Computed values

PET-MAD-S 1.6 (machine-learned potential) predicts that the (11-20) surface of thallium indium disulfide-II (d_slab = 7.7 Å) has a γ_surf of 0.31 J m⁻². PBEsol gives MnPdNiAl (P4mm) (remark: doubtful: it includes the strain energy of another functional's geometry) an enthalpy of formation of -0.40 eV atom⁻¹. PBEsol gives the (010) surface of CoNiGeSi (Pmc21, orthorhombic) (d_slab = 11.6 Å) a mean nearest-neighbor separation of 2.264 Å, a z_max − z_min of the slab's atomic positions of 10.33 Å and a minimum distance between any two atoms of 2.217 Å. HSE06@PBE predicts that an Al_{In} center (site 2 of 2) in indium gallium nitride (InGa2N3) (P3m1, trigonal) (1 of 6 replaced) has a calculated max. energy gap near EF of 1.672 eV and a calculated energy gap between occupied and unoccupied states of 1.672 eV. r2SCAN gives Ga2AlN2Sb (Cm, monoclinic) a D(E) averaged from about 0.4 eV below to about 0.4 eV above EF of 0.141 states/eV per atom. PBEsol gives AgAlSSe (Cc, monoclinic) a cell length a of 8.151 Å, a lattice parameter b of 8.169 Å, a unit-cell edge length c of 6.687 Å, a crystal density of 4.575 g/cm3, a mean nearest-neighbor separation of 2.356 Å and a conventional unit-cell parameter β of 126.7 degrees. r2SCAN predicts that the (100) surface of ordered In0.6Ga0.4As (Imm2, orthorhombic) (d_slab = 8.4 Å) has a calculated bandgap energy of 1.34 eV. PBE gives the Pt-Hg compound PtHg4 (Im-3m, cubic) a D(E) averaged from about 0.4 eV below to about 0.4 eV above EF of 0.089 states/eV per atom. PBE predicts that the (110) surface of titanium niobium germanide (TiNbGe4) (F222, orthorhombic) (d_slab = 6.6 Å) has a γ_surf of 1.30 J m⁻². PBEsol gives the (100) surface of scandium tantalate (I-4m2, tetragonal) (d_slab = 5.9 Å) an ionisation energy of 6.36 eV. AM05 predicts that a neutral Al_{Ga} center in gallium aluminum indium nitride (GaAlInN3) (P3m1, trigonal) (calculated in a cell of 24 atoms) has a calculated max. energy gap near EF of 1.306 eV and a calculated energy gap between occupied and unoccupied states of 1.306 eV. PBEsol predicts that a neutral V_{Ge} center in ZrGeSb (P4/nmm, tetragonal) (calculated in a cell of 24 atoms) has an average outward displacement of the defect's nearest neighbors of -0.005 Å and a largest host-atom relaxation distance of 0.040 Å. r²SCAN+SOC gives the (100) surface of magnesium zinc mercury oxide (Mg3Zn2HgO6) (C2, monoclinic) (d_slab = 4.9 Å) an EA of 4.15 eV. PBE predicts that Ni3S2 (R32) (remark: doubtful: it includes the strain energy of another functional's geometry) has an enthalpy of formation of -0.35 eV atom⁻¹. As measured, it has a formation enthalpy of -216 kJ/mol (give or take 0.017, at 298 K, by oxide-melt solution calorimetry). PBE+D3(BJ) predicts that an ultrathin sheet of ordered W0.5Mo0.5S2 (Cm, monoclinic) (1-layer-thick film) has an EA of 4.03 eV. PBE predicts that the (11-20) surface of ordered AlP0.2As0.8 (R3m, rhombohedral) (d_slab = 4.0 Å) has a γ_surf of 0.58 J m⁻².